Calculated properties

1. LaInF6 (Fm-3m), +2% biaxial strain in the (001) plane, other dimensions held: r2SCAN meta-GGA (remark: without LO-TO splitting) highest phonon wavenumber at q = 0 (without LO–TO splitting) 555 cm⁻¹
2. BaMgAsBr (P4/nmm), -1% biaxial strain in the (110) plane: r2SCAN meta-GGA (remark: without LO-TO splitting) highest phonon wavenumber at q = 0 (without LO–TO splitting) 273 cm⁻¹
3. Mg6HfO8 (Fm-3m): MACE-MPA-0 (machine-learned potential) (remark: without LO-TO splitting) highest phonon wavenumber at q = 0 (without LO–TO splitting) 663 cm⁻¹
4. SrCaNBr (R3m): DFT (PBEsol) (remark: without LO-TO splitting) highest phonon wavenumber at q = 0 (without LO–TO splitting) 394 cm⁻¹
5. V5Au (Cmmm): DFT (PBEsol) (remark: without LO-TO splitting) highest phonon wavenumber at q = 0 (without LO–TO splitting) 293 cm⁻¹
6. RbMg4P3 (P4/mmm): PET-OMat-S (machine-learned potential) (remark: without LO-TO splitting) highest phonon wavenumber at q = 0 (without LO–TO splitting) 351 cm⁻¹
7. Ca4PCl5 (C2/m), -2% uniaxial strain along [100]: r2SCAN meta-GGA (remark: without LO-TO splitting) highest phonon wavenumber at q = 0 (without LO–TO splitting) 311 cm⁻¹
8. CaMgAu2 (P4/mmm), +3.6% shear strain between [100] and [001]: DFT (PBEsol) (remark: without LO-TO splitting) highest phonon wavenumber at q = 0 (without LO–TO splitting) 249 cm⁻¹
9. Ta3In (P4/mmm), +1.2% biaxial strain in the (100) plane: PET-MAD-S 1.6 (machine-learned potential) (remark: without LO-TO splitting) highest phonon wavenumber at q = 0 (without LO–TO splitting) 165 cm⁻¹
10. Sc3Sb2 (R-3m): PET-OMAD-S (machine-learned potential) (remark: without LO-TO splitting) highest phonon wavenumber at q = 0 (without LO–TO splitting) 286 cm⁻¹
11. ordered CdS0.25Se0.5Te0.25 (R3m): PET-OMat-S (machine-learned potential) (remark: without LO-TO splitting) highest phonon wavenumber at q = 0 (without LO–TO splitting) 258 cm⁻¹
12. ordered Ta0.5Nb0.5Mo4 (Cmmm), +2% biaxial strain in the (001) plane, other dimensions held: MACE-MPA-0 (machine-learned potential) (remark: without LO-TO splitting) highest phonon wavenumber at q = 0 (without LO–TO splitting) 228 cm⁻¹
13. KMg4SbBi2 (P4/mmm), +1.6% uniaxial strain along [001]: PBEsol+D3(BJ) (remark: without LO-TO splitting) highest phonon wavenumber at q = 0 (without LO–TO splitting) 275 cm⁻¹
14. K2ZnCdSTe2 (Cm): r2SCAN meta-GGA (remark: without LO-TO splitting) highest phonon wavenumber at q = 0 (without LO–TO splitting) 342 cm⁻¹
15. Na2YGaS4 (I-4): r²SCAN+D3(BJ) (remark: doubtful: it relaxed to a cell whose proportions differ from the given one's by over 8%; without LO-TO splitting) highest phonon wavenumber at q = 0 (without LO–TO splitting) 347 cm⁻¹
16. Ti2GeSi2 (Immm): HSE06 hybrid DFT (remark: without LO-TO splitting) highest phonon wavenumber at q = 0 (without LO–TO splitting) 471 cm⁻¹
17. rutile MgF2 (P42/mnm), +1.5% shear strain between [001] and [110]: DFT (PBEsol) (remark: without LO-TO splitting) highest phonon wavenumber at q = 0 (without LO–TO splitting) 507 cm⁻¹; vs measured: unstrained MgF2 (P42/mnm): highest zone-centre phonon 515 cm⁻¹ (polarized Raman scattering at room temperature)
18. ordered Sn0.5Ge0.5Te2 (P-42c): DFT (PBEsol) (remark: without LO-TO splitting) highest phonon wavenumber at q = 0 (without LO–TO splitting) 241 cm⁻¹
19. YBrCl2 (P1): r²SCAN+D3(BJ) (remark: without LO-TO splitting) highest phonon wavenumber at q = 0 (without LO–TO splitting) 271 cm⁻¹
20. L12 Mn3Ge (Pm-3m), +2% biaxial strain in the (001) plane, other dimensions held: HSE06 hybrid DFT (remark: doubtful; without LO-TO splitting) highest phonon wavenumber at q = 0 (without LO–TO splitting) 218 cm⁻¹
21. Ti6RhTe2 (P-62m): PET-OMat-S (machine-learned potential) (remark: without LO-TO splitting) highest phonon wavenumber at q = 0 (without LO–TO splitting) 281 cm⁻¹
22. tungsten diphosphide (C2/m), +3% biaxial strain in the (100) plane, other dimensions held: PET-OMat-S (machine-learned potential) (remark: without LO-TO splitting) highest phonon wavenumber at q = 0 (without LO–TO splitting) 441 cm⁻¹; vs measured: unstrained WP2 (C2/m): highest zone-centre phonon 508 cm⁻¹ (single crystal, Raman scattering)
23. TaGe (I41md): PET-OMat-S (machine-learned potential) (remark: without LO-TO splitting) highest phonon wavenumber at q = 0 (without LO–TO splitting) 246 cm⁻¹
24. Rb2KTeH (P4/mmm), +1% uniaxial strain along [100]: r²SCAN+D3(BJ)-ATM (remark: without LO-TO splitting) highest phonon wavenumber at q = 0 (without LO–TO splitting) 726 cm⁻¹